First-principles data

compound, space group, case, theory, remark, result, expt.
A15 Mo3Ge, Pm-3n, -, GGA-PBEsol, -, DOS near E_F (about ±0.2 eV) 0.530 states/eV per atom, -
Sn7Si, P-43m, -, GGA-PBEsol, -, K_0 46 GPa, -
Ga2TeSe, P3m1, -, r2SCAN+D3(BJ), doubtful: it includes the strain energy of another functional's geometry, formation energy per atom -0.51 eV atom⁻¹, -
ZrTi3Si4, Cmc21, -, PET-OMat-S (machine-learned potential), -, min. optical phonon freq. at Γ (imag. as negative) 137.9 1/cm, -
Cu2TeBr2, Pmmm, -, DFT-LDA, without LO-TO splitting, highest optical phonon frequency at Γ 238 1/cm, -
high quartz (silicon(IV) oxide), -, biaxially strained by -1.5% in the (0001) plane, BKS (force field), -, strain energy 3.068 meV atom⁻¹; average in-plane stress (σ_xx + σ_yy)/2 (tensile > 0) -2.370 GPa, -
Rb2V4O9, P42/m, -, r2SCAN meta-GGA, -, highest spin magnetic moment among all atomic sites 1.050 Bohr magnetons, -
normal spinel magnesium gallium oxide, -, -, GGA-PBE, -, reciprocal of the direction-averaged inverse hole effective mass 1.486 mₑ, -
B1 barium monoselenide, -, under an applied pressure of 1.5 GPa, PBE+D3(BJ), -, electron effective mass m* 0.39 mₑ, -
In3NPAs, P3m1, -, DFT-LDA, -, mean atomic volume 22.1 Å³/atom, -
perovskite caesium calcium fluoride, -, -, PBE+U, -, calculated E_g 6.89 eV, -
NbCo2Ni, Pmm2, -, PET-OMat-S (machine-learned potential), -, formation energy per atom -0.04 eV atom⁻¹, -
VSnS4, P2/m, -1.5% biaxial strain in the (100) plane, PBE+D3(BJ), not the ground state, d_max from V to its first coordination shell 2.382 Å; lattice strain Δd/d_0 of the (100) planes 1.581 %, -
Li2MgMn3O8, R-3m, biaxially strained by -2.4% in the (0001) plane, GGA-PBE, -, magnetic moment per atom 0.64 μB/atom, "Li2MgMn3O8 (P4332): net moment 0.643 μB/atom (roughly, at 1.8 K, by magnetisation measurements, on a polycrystal)"
Sr2MgIrO6, Fm-3m, biaxially strained by +1% in the (111) plane, PET-OMat-S (machine-learned potential), -, strain energy 1.799 meV atom⁻¹; average in-plane stress (σ_xx + σ_yy)/2 (tensile > 0) 2.291 GPa, -
CaLaAg4Ge4, C2/m, -, r2SCAN meta-GGA, doubtful: it includes the strain energy of another functional's geometry, formation energy per atom -0.41 eV atom⁻¹, -